1. In4P3As [R3m], (11-20) surface, 4.2 Å film: PBEsol+D3(BJ) (remark: doubtful: it includes the strain energy of another functional's geometry) specific surface energy 0.8 J/m^2
2. strontium hydride iodide, selenium at the iodine position in a sheet, site fraction 1/8: PBEsol substitutional energy 2.0 eV
3. gallium bismuth oxide GaBiO₄ [Cmmm], (100)-oriented surface, t_film = 9.9 Å: HSE06 E_vac − E_CBM 7.6 eV
4. Sr₂MgBi₂ intermetallic [Cmc2₁], (110)-oriented surface, t_film = 4.7 Å: r²SCAN E_vac − E_CBM 2.5 eV
5. MgZn6Te7 [R3m], neutral Te-on-Zn antisite (site 6 of 6), 42-atom cell, from the pure elements: r²SCAN formation enthalpy 2.9 eV
6. titanium indium nitride Ti₂In₂N [R-3m], neutral indium-on-titanium antisite, relative to the pure elements, supercell of 35 atoms: LDA (remark: doubtful: it includes the strain energy of another functional's geometry) formation enthalpy 3.3 eV
7. La2Cl5At [Pm], neutral At vacancy, 32-atom cell: r²SCAN average outward displacement of the defect's nearest neighbors -0.057 Å, largest atomic shift in the host crystal 0.255 Å
8. CdSb2O6 [P-31m], neutral O vacancy, 27-atom cell: HSE06@PBE theoretical widest band gap in the vicinity of the Fermi level 2.205 eV, theoretical ε(lowest unoccupied) − ε(highest occupied) 2.205 eV; vs experimental value: CdSb2O6 (P-31m): optical gap = 3.48 eV (at an unstated temperature, from a diffuse-reflectance Tauc plot, on a powder)
9. Ag₃Sn₄ intermetallic [C2/m], (001)-oriented surface, t_film = 5.5 Å: r2SCAN+SOC (remark: doubtful: it includes the strain energy of another functional's geometry) specific surface energy 0.5 J/m^2
10. HfAuIn intermetallic [P-6m2], (11-20)-oriented surface, t_film = 11.7 Å: MACE-MPA-0 (machine-learned potential) specific surface energy 1.1 J/m^2
11. Hg8MgCdSe8Te2 [C2]: PET-MAD-S 1.6+D3(BJ) (machine-learned potential) speed of sound (shear waves, polycrystal) 1.299 km s⁻¹, Debye characteristic temperature from elastic data 140.5 K
12. zirconium rhodium germanide ZrRh₆Ge₄ [P-6m2], neutral rhodium vacancy defect (5-fold site), relative to the pure elements, supercell of 33 atoms: PBEsol formation enthalpy 1.5 eV